Calculated properties

SrAu2Zn2 intermetallic [I4/mmm]; TPSS; volume 21.2 Å³ per atom
B2 Ba1 Hf1 O6 [R-3], uniaxial [11-20] strain of -1%; hybrid DFT (HSE06); volume 13.1 Å³ per atom [lab value: unstrained B2 Ba1 Hf1 O6 (R3c): volume 13.00 Å³/atom (295 K, diffraction)]
Ti2IrAl3 intermetallic [R-3m]; hybrid DFT (HSE06); lowest optical-branch frequency at the BZ center (negative for an imaginary mode) 94.47 1/cm
TiAg2Al3 [Pm]; DFT (PBEsol) (remark: without LO-TO splitting); ω_max(Γ) 362 1/cm
Cu6MgAl [P-6m2]; DFT (PBEsol); computed band gap E_g 0.00 eV
TiNbO4 [I-4m2]; MACE-MPA-0 (machine-learned potential); volume 12.5 Å³ per atom
Mg2PtAg intermetallic [Fm-3m]; SCAN; electronic DOS in a window of about ±0.2 eV centered on the Fermi energy 0.297 states/eV per atom; Fermi-surface average of v_F 10.77 10⁵ m/s
As1 Cu2 Ga1 Se4 [I-42m]; mBEEF (remark: doubtful: the gap is so narrow that the bands may be inverted); hole effective mass (harmonic mean over directions) 0.598 m₀
ordered Cd0.75Zn0.25Te [R3m]; DFT (PBEsol); volume 32.6 Å³ per atom
Ga1 S3 Sb1 [R3c]; DFT (r2SCAN) (remark: doubtful); total (electronic + ionic) dielectric constant 33.0
silver zinc gallium sulfide AgZn2GaS4 [I-42m]; PET-OMat-S (machine-learned potential); formation energy per atom -0.66 eV atom⁻¹
dysprosium iridium silicide DyIrSi3 [I4mm], uniaxial [100] strain of -2%; DFT (PBEsol); volume 16.6 Å³ per atom
N1 S1 Zr2 [P63/mmc]; rSCAN (remark: doubtful: it includes the strain energy of another functional's geometry); formation energy per atom -1.87 eV atom⁻¹
CdSnZn2Te4 [I-4], -0.75% uniaxial strain along [001]; evGW@r2SCAN; computed min. direct gap 2.064 eV
Al6NP2As3 [P3m1]; DFT (PBEsol); formation energy per atom -0.45 eV atom⁻¹
MoNi3 [P63/mmc]; DFT (PBEsol); volume 11.5 Å³ per atom [lab value: MoNi3 (Pmmn): volume 11.90 Å³/atom (diffraction)]
In4 N1 P2 Sb1 [P-4m2]; HSE03; B_0 70 GPa
Pt7Pd intermetallic [Fm-3m]; rMS-RPBEl; volume 14.9 Å³ per atom
Pt2 S5 Se1 V1 [P3m1]; DFT (LDA); electronic DOS in a window of about ±0.2 eV centered on the Fermi energy 0.235 states/eV per atom; spin polarization ratio near the Fermi energy 52.69 %; highest spin moment of any atom 0.992 μB
Co1 P1 S1 [Pmn21], ε = +2% along [100], all other strain components zero; optB88-vdW; strain energy 4.300 meV atom⁻¹; uniaxial stress (+ tensile, − compressive) 5.132 GPa
barium lanthanum hafnium oxide BaLaHf2O5 [P4/mmm]; DFT (r2SCAN); e-ph resistivity at 300 K (I ∥ ab) 57.53 μΩ·cm; phonon contribution to the c-axis resistivity at 300 K 1547 μΩ·cm; electron mean free path λ (300 K) 6.319 nm
LaPdCuGa intermetallic [R3m]; DFT (PBEsol) (remark: without LO-TO splitting); ω_max(Γ) 208 1/cm
IrPtAl2 [Fm-3m]; r2SCAN+rVV10; volume 13.9 Å³ per atom
CaAg5Mg intermetallic [I-4m2]; DFT (r2SCAN); volume 19.8 Å³ per atom